Simulation summary

We ran HSE06 on tetragonal Ba3 Cu2 O5 S2 Sc2 in I4/mmm and found that its theoretical band gap is 2.99 eV. Experimentally, it has a band gap of 3.24 eV (powder, diffuse reflectance).